How well do first-principles methods describe C7H6O4N3S2Cl (P1)?

### Volume
| source | value | notes |
|---|---|---|
| PET-OMAD-S+D3(BJ) (machine-learned potential) | 11.03 Å³/atom | calculated |
| SevenNet-l3i5+D3(BJ) (machine-learned potential) | 11.12 Å³/atom | calculated |
| r2SCAN+D3(BJ) | 11.18 Å³/atom | calculated |
| r2SCAN+rVV10 | 11.08 Å³/atom | calculated |
| HSE06+D3 | 11.36 Å³/atom | calculated |
| measured | 11.34 Å³/atom | 130 K, diffraction |